We ran GFN1-xTB (tight binding) on rhombohedral Al4P3Sb [#160] ([0001] axis strained uniaxially by +2.4%) and found that its V/N is 22 Å³ per atom. When orthorhombic Mo6Ta2TiZr [#38] (biaxial ε∥ = -0.5%, (001) plane) is calculated with DFT-PBEsol, the V/N is 16 Å³ per atom. We ran DFT (r2SCAN) on monoclinic Pb3S2BrCl [#8] and found that its V/N is 33 Å³ per atom. We ran hybrid DFT (HSE06) on tetragonal ZnPt3V2 [#123] and found that its V/N is 14 Å³ per atom. We ran B3LYP on rhombohedral nickel stannate (NiSnO3) [#148] and found that its V/N is 11 Å³ per atom. When Ir2CuAl [Fm-3m] is calculated with r²SCAN+D3(BJ), the V/N is 13 Å³ per atom. We ran SCAN on tetragonal RhNb [#123] (biaxial ε∥ = +1.6%, (100) plane) and found that its V/N is 16 Å³ per atom. In experiments on unstrained RhNb (P4/mmm), the volume is 15.38 Å³/atom (diffraction). We ran SevenNet-l3i5 (machine-learned potential) on orthorhombic Al3GaSb3As [#25] (biaxial ε∥ = +0.75%, (100) plane) and found that its V/N is 29 Å³ per atom. We ran DFT (r2SCAN) on tetragonal BiY2O2 [#139] ([100] axis strained uniaxially by +4.5%) (remark: doubtful: the k-mesh, or the interpolation on it, may be too coarse) and found that its V/N is 20 Å³ per atom. We ran hybrid DFT (HSE06) on η-Ti3N2 and found that its V/N is 11 Å³ per atom. We ran DFT (LDA) on orthorhombic Zn2Cd2S3Se [#35] ([010] axis strained uniaxially by +2.4%) and found that its V/N is 22 Å³ per atom. When tetragonal PtTa [#129] (biaxial ε∥ = +1.5%, (100) plane) is calculated with r²SCAN+D3(BJ), the V/N is 17 Å³ per atom. When orthorhombic Pt2MnMg [#47] (under an applied pressure of 1.5 GPa) is calculated with hybrid DFT (HSE06), the V/N is 15 Å³ per atom. We ran DFT-PBEsol on tetragonal CuPdCaGe2 [#119] and found that its V/N is 18 Å³ per atom. We ran DFT (LDA) on orthorhombic RuNO2F6 [#65] (under an applied pressure of 6 GPa) and found that its V/N is 10 Å³ per atom. When cubic Na2KSb [#225] is calculated with DFT (LDA), the V/N is 27 Å³ per atom.